First-principles data

Crystal	Symmetry	System	Functional	Remark	Result	observed
AuLiI4	#14	free-standing 2D crystal, 2-layer	HSE06@PBE	-	computed bandgap 1.26 eV	-
Sb2Se3 (antimony selenide)	#62	free-standing 2D crystal, 1 ML	HSEsol	-	computed min. direct gap 1.342 eV	bulk Sb2Se3 (orthorhombic, Pnma): smallest direct gap 1.17 eV (298 K)
Te2GeO6(010)	#14	t_film = 10.3 Å	PBEsol+D3(BJ)	-	ionization energy 6.60 eV	-
Ni2GaAl2	P3m1	-	SevenNet-0 (machine-learned potential)	-	arithmetic mean of the Voigt and Reuss shear moduli 39.39 GPa; aggregate Young's modulus Y (VRH) 107.5 GPa; elastic tensor component C11 180.5 GPa; elastic tensor component C12 105.6 GPa; elastic tensor component C13 96.49 GPa; elastic tensor component C33 231.3 GPa	-
β1-ZnNi(110)	#123	t_film = 9.4 Å	DFT (PBEsol)	-	vacuum work function 4.57 eV	-
wurtzite GaN	P63mc	-	Tersoff (force field)	-	atomic volume 11.4 Å^3/atom	volume 11.52 Å³/atom (diffraction)
anhydrite (calcium sulfate)	-	(100) slab, t_film = 3.5 Å	DFT (r2SCAN)	-	computed bandgap 5.86 eV	-
Ni2CoSi6(100)	#139	t_film = 3.8 Å	DFT (r2SCAN)	-	vacuum work function 4.57 eV	-
Cs2NF	-	(100)-oriented film, slab thickness of about 7 Å, indexed in the ordered cell, Cs atoms nearest the surface replaced with K	PW91	-	average DOS within approximately ±0.2 eV of the Fermi level 0.911 states/eV per atom	-
Al	Fm-3m	-	DFT (PBEsol)	-	atomic volume 16.2 Å^3/atom	volume 16.60 Å³/atom (diffraction)
δ′-NbN	P63/mmc	(10-10) surface, 5.2 Å film	DFT (PBE)	-	average DOS within approximately ±0.2 eV of the Fermi level 0.779 states/eV per atom	-
Al12WNbTa2	#47	cadmium at the aluminum position (CdAl) (site 1 of 6), site fraction 1/24	DFT (PBEsol)	-	a-axis lattice constant 3.844 angstrom; length of lattice vector b 7.641 angstrom; unit cell dimension c 8.473 angstrom; average bond length at the dopant site (12 nearest neighbors) 2.846 angstrom; lattice volume change on a per-atom basis 0.973 %	-
GaZrH3	#15	-	DFT (PBE)	-	average DOS within approximately ±0.4 eV of the Fermi level 0.206 states/eV per atom	-
GeSi3	C2	-	DFT (PBE)	-	closest contact distance among atoms other than hydrogen 2.338 angstrom	-
PbK2SiTe4	#12	aluminum at the silicon position (AlSi), 16.7% Al doping	DFT (PBE)	-	a-axis lattice constant 16.82 angstrom; length of lattice vector b 4.216 angstrom; unit cell dimension c 7.916 angstrom; average bond length at the dopant site (6 nearest neighbors) 2.870 angstrom; lattice volume change on a per-atom basis 0.034 %	-
Sn2SiGeO8	Immm	-	rigid-ion Morse (force field)	-	K_0 253 GPa	-
AlP (aluminum phosphide)	#44	neutral interstitial oxygen atom (O_i), biaxial ε_∥ = -1% on (110), 32 atoms/cell	DFT (PBE)	-	computed largest gap near E_F 1.339 eV; computed electronic gap between occupied and empty levels 1.339 eV	undoped AlP (F-43m): band gap 2.43 eV
B20 AlPt	-	neutral aluminum monovacancy (VAl), 32-atom supercell	DFT (r2SCAN)	doubtful	average DOS within approximately ±0.4 eV of the Fermi level 0.320 states/eV per atom	-
ordered Cd0.5Zn0.5S0.5Se0.5(11-20)	#160	t_film = 6.0 Å	DFT (r2SCAN)	-	mean nearest-neighbor separation 2.412 angstrom; separation of the film's two opposite outermost atomic planes 4.782 angstrom; min. internuclear distance 2.259 angstrom	-
ordered InTe0.25Se0.25S0.5	#8	-	DFT (LDA)	-	computed bandgap 0.28 eV	-
CuPt-ordered In0.5Ga0.5P	#160	-	DFT (LDA)	doubtful: it includes the strain energy of another functional's geometry	formation enthalpy -0.26 eV/atom	-
Ni2CaAs2(100)	#139	t_film = 6.2 Å	DFT (PBE)	-	E_surf 0.95 J m⁻²	-
galena (lead sulfide)	-	neutral sulfur monovacancy (VS), 32-site supercell, μ_S at the S-rich limit	SevenNet-0 (machine-learned potential)	-	E_form 1.48 eV	-
LiF2H	#166	oxygen at the fluorine position (OF), site fraction 1/16	DFT (PBE)	-	computed largest gap near E_F 6.650 eV; computed electronic gap between occupied and empty levels 0.000 eV	-
Pt3Gd	-	(111)-oriented film, approximately 9 Å thick, with La on the outermost Gd sites	DFT (PBEsol)	-	net spin moment 0.89 Bohr magnetons per atom	-
B19 TiPt	Pmma	Ag substituting for Pt, 1 in 16	DFT (r2SCAN)	-	average DOS within approximately ±0.4 eV of the Fermi level 0.899 states/eV per atom	-
Zn6Te2S3Se	#25	-	DFT (PBEsol)	-	atomic volume 22.4 Å^3/atom	-
SiSn	P63mc	(10-10) surface, 11.1 Å film, hydrogen-capped	DFT (PBE)	-	ionization energy 4.51 eV	-
Cd5HgS3TeSe2	Pm	-	PBE+rVV10L	doubtful: it includes the strain energy of another functional's geometry	mixing energy relative to Cd5HgS3Te3 and Cd5HgS3Se3 in the Pm structure 0.768 meV per atom	-
Al3ScY2La2O12	#81	-	MACE-MPA-0+D3(BJ) (machine-learned potential)	-	highest zone-center phonon frequency of the computed cell 774.6 1/cm	-
AgNaCl2(110)	#123	t_film = 5.5 Å	HSE06@PBE	-	computed min. direct gap 4.364 eV	-
CrBr3	R-3	sheet, 2 layers	rev-vdW-DF2	-	electron affinity 4.91 eV	-